First-principles data

Q: What does DFT (LDA) give for a (112̄0) slab of ScCdInO₄ (space group R3m) (3.5 Å thick film)?
A: The electron affinity is 4.65 eV.

Q: What does PET-OMat-S (machine-learned potential) give for Al6PSb4As (space group Pm)?
A: The bulk modulus is 55 GPa.

Task: estimate the DFT-r2SCAN result for neutral interstitial Cd (Cdᵢ) in CdAs₂ (space group I4₁22) (24-atom simulation cell, As-rich chemical potentials).
Answer: formation energy 1.69 eV

Q: What does WC give for C15 HfMo₂?
A: The density of states within about 0.4 eV of the Fermi level is 0.588 states/eV per atom.

Task: estimate the MACE-MPA-0 (machine-learned potential) result for PdNiSi₂ (space group Pmm2).
Answer: volume 12.9 Å³ per atom

Q: What does PBE+D3(BJ) give for Ti2Cl3IBr2 (space group Pm)?
A: The net magnetic moment is 0.03 μB per atom.

Task: estimate the DFT-PBEsol result for a (112̄0) slab of Ag₂GaSn (space group P6̄m2) (9.7 Å thick film) (remark: doubtful: it includes the strain energy of another functional's geometry).
Answer: surface energy 0.56 J/m²

Task: estimate the DFT-PBE result for Sb substituting for Ti in Ti3Si3N8 (space group P-6) (1 in 6) (remark: doubtful).
Answer: net spin moment of the cell 0.111 μB and largest spin moment on one atom 0.018 μB

Q: What does DFT-PBEsol give for a (110) slab of TaWMo₂ (space group Fm3̄m) (6.7 Å thick film)?
A: The density of states within about 0.2 eV of the Fermi level is 1.048 states/eV per atom.

Task: estimate the MACE-MPA-0+D3(BJ) (machine-learned potential) result for CrSiTe3 (space group R-3).
Answer: volume 26.8 Å³ per atom

Task: estimate the DFT (LDA) result for Co₃S₄ (space group Fd3̄m).
Answer: density of states within about 0.4 eV of the Fermi level 0.558 states/eV per atom

Task: estimate the DFT-PBE result for Rb₂O (space group R3̄m).
Answer: volume 34.6 Å³ per atom
When Rb2O (Fm-3m) is measured, the volume is 25.52 Å³/atom (diffraction).

Q: What does DFT-r2SCAN give for a substitutional N impurity at the O site (N(O)) in rutile IrO₂ (1 of 16 replaced)?
A: The substitution energy is 1.92 eV.

Q: What does AM05 give for ordered Ge₀.₇₅Si₀.₂₅O₂ (space group P2/m)?
A: The calculated widest gap near the Fermi level is 1.625 eV and the calculated gap between filled and empty levels is 1.625 eV.

Task: estimate the DFT-r2SCAN result for YInSc₈Ga₂N₁₂ (space group C2/m).
Answer: volume 11.5 Å³ per atom

Task: estimate the PW91 result for Na₄Zn₄SiCSe₂ (space group I4mm).
Answer: hole mass (harmonic mean over directions) 1.408 m_e

Q: What does DFT-r2SCAN give for MgZnCdO3 (space group Cm)?
A: The formation energy is -1.85 eV per atom.

Task: estimate the DFT-PBEsol result for a (110)-oriented slab of ZnSe (about 12 Å thick, with sulfur in place of the outermost selenium).
Answer: electron affinity 4.04 eV

Task: estimate the DFT (LDA) result for MoSeTe (space group Pm).
Answer: calculated band gap 0.68 eV

Task: estimate the MACE-MPA-0 (machine-learned potential) result for a neutral O vacancy (V(O)) (site 2 of 4) in La-123 (Ba₂LaCu₃O₇) (26-site supercell, all Δμ = 0 relative to the elemental phases).
Answer: formation energy 1.16 eV

Q: What does MACE-MPA-0 (machine-learned potential) give for a (100) slab of ordered Hf₀.₅Zr₀.₅Si₂ (space group Pmma) (5.5 Å thick film)?
A: The surface energy is 1.85 J/m².

Q: What does DFT (LDA) give for S substituting for Cl in TaAsCl (space group P-6m2) (1 in 8) (remark: doubtful: it includes the strain energy of another functional's geometry)?
A: The substitution energy is -0.71 eV.

Q: What does rev-vdW-DF2 give for Hf₄CN₂ (space group I4̄m2)?
A: The density of states within about 0.4 eV of the Fermi level is 0.489 states/eV per atom.

Task: estimate the PBE+D3(BJ) result for ordered In₀.₅Ga₀.₅S (space group R3m).
Answer: calculated widest gap near the Fermi level 0.943 eV and calculated gap between filled and empty levels 0.943 eV

Task: estimate the DFT-PBEsol result for a substitutional Pb impurity at the Ga site (Pb(Ga)) in GaAlNP (space group P3m1) (1 of 9 replaced).
Answer: lattice constant a 3.474 Å, lattice constant c 5.888 Å, mean distance from the doped site to its nearest neighbour 2.342 Å and change in volume per atom 2.387 %

Q: What does DFT-PBE give for a (100) slab of ordered Ga₀.₂Al₀.₈P (space group I4̄) (13.1 Å thick film)?
A: The electron affinity is 4.67 eV.

Q: What does LDA (VWN) give for a two-dimensional crystal of TiSnSe₄ (space group P2/m) (layer count 1)?
A: The density of states within about 0.2 eV of the Fermi level is 0.217 states/eV per atom.

Task: estimate the DFT-r2SCAN result for Ta substituting for Ti in Mg2TiGeO6 (space group R3) (1 in 4) (remark: doubtful: it includes the strain energy of another functional's geometry).
Answer: substitution energy 1.92 eV

Task: estimate the DFT-PBE result for Li₅ReO₆ (space group C2/m) (remark: doubtful: it includes the strain energy of another functional's geometry).
Answer: formation energy -1.99 eV per atom

Q: What does DFT-PBE give for a neutral P vacancy (V(P)) (site 2 of 3) in a sheet of As₄P₃Br₃ (30-atom simulation cell)?
A: The calculated widest gap near the Fermi level is 0.508 eV and the calculated gap between filled and empty levels is 0.137 eV.

Task: estimate the DFT-PBE result for a (100) slab of TiNbO₄ (space group Cmmm) (6.6 Å thick film).
Answer: density of states within about 0.2 eV of the Fermi level 0.476 states/eV per atom

Task: estimate the EAM (force field) result for Mg₂Cu₃Ag (space group R3̄m) (remark: doubtful: the cell and its end members may not have kept one structure).
Answer: energy of mixing from MgCu2 and MgAg2 in the Fd-3m structure 10.98 meV/atom